Simulation summary

With DFT-PBEsol, we obtain for scandium tellurate (Sc₂TeO₆) [R3̄, #148] a cell volume per atom of 14.6 A^3/atom.

With PET-MAD-S 1.6 (machine-learned potential), we obtain for TiMo₂Si₆ [C222, #21] a cell volume per atom of 13.4 A^3/atom.

Calculations on MgSnO₂ [P2₁/m, #11] (under 9 GPa) with PBE+D3(BJ) yield a cell volume per atom of 13.5 A^3/atom.

Calculations on Ag₃CdNiSe₄ [P4̄3m, #215] (alternating spin-up and spin-down (110) planes) with DFT-PBE yield a cell volume per atom of 25.3 A^3/atom.

With PET-MAD-S 1.6 (machine-learned potential), we obtain for D022 niobium trialuminide a cell volume per atom of 15.8 A^3/atom.

With PBE+D3(BJ), we obtain for titanium disulfide (TiS₂) [P3̄m1, #164] ([11̄00] axis strained uniaxially by -2.4%) a cell volume per atom of 17.7 A^3/atom. When unstrained TiS2 (P-3m1) is measured, the volume is 18.96 Å³/atom (diffraction).

With DFT-PBEsol, we obtain for HfTiNb2N4 [P2/m] (+0.75% biaxial strain in the (001) plane) a cell volume per atom of 10.5 A^3/atom.

Calculations on TaNiAl₂ [I4̄m2, #119] with EAM (force field) (remark: doubtful: it relaxed to a cell whose proportions differ from the given one's by over 8%) yield a cell volume per atom of 15.2 A^3/atom.